formula	symmetry	system	theory	remark	E_vac − EF [eV]	observed
niobium(IV) selenide	-	bismuth dopant on a niobium site in a sheet, 8.33% Bi substitution	PBE	-	5.6	-
Ta3CrTe7Se	-	2D sheet	PBE	doubtful	4.4	-
NaIn	Pm-3m, #221	(110) slab, d_slab = 16.1 Å	LDA	-	2.3	-
CdSnPAs	R3m	(11-20) surface, 6.4 Å film	PBEsol	-	5.1	-
RuNi7Si4	C2/m	(100) surface, 10.1 Å film	PBEsol	-	4.5	-
HfSeTe	-	neutral vacant selenium site in a sheet, 36-atom host supercell	RPBE	doubtful	4.4	-
PdAuSn8	C222, #21	(010) slab, d_slab = 17.3 Å	PBEsol	-	4.1	-
IrCu	R-3m, #166	(11-20) slab, d_slab = 6.7 Å	PBEsol	-	4.8	-
MoOS	P4/nmm, #129	2D sheet, 1L nanosheet	LDA	-	5.4	-
NbW2Mo	Imm2, #44	(010) slab, d_slab = 9.1 Å	rev-vdW-DF2	-	4.8	-
Ta2W	P4/mmm	(110) surface, 9.2 Å film	r2SCAN+rVV10	-	4.9	-
TiNbGe4	Amm2, #38	(010) slab, d_slab = 3.7 Å	r2SCAN	-	4.6	-
molybdenum	-	(110) slab, d_slab = 13.4 Å	optB86b-vdW	-	4.7	work function 4.95 eV ((110) face)
TaMoS4	Pmmn, #59	2D sheet, 1L nanosheet	PBE	-	5.9	-
Co	-	(111) film, about 8 Å thick, with Ru for the outermost Co	PBEsol	-	5.3	-
SrLaPd4As4	C2/m, #12	(010) slab, d_slab = 6.5 Å	PBEsol	-	4.0	-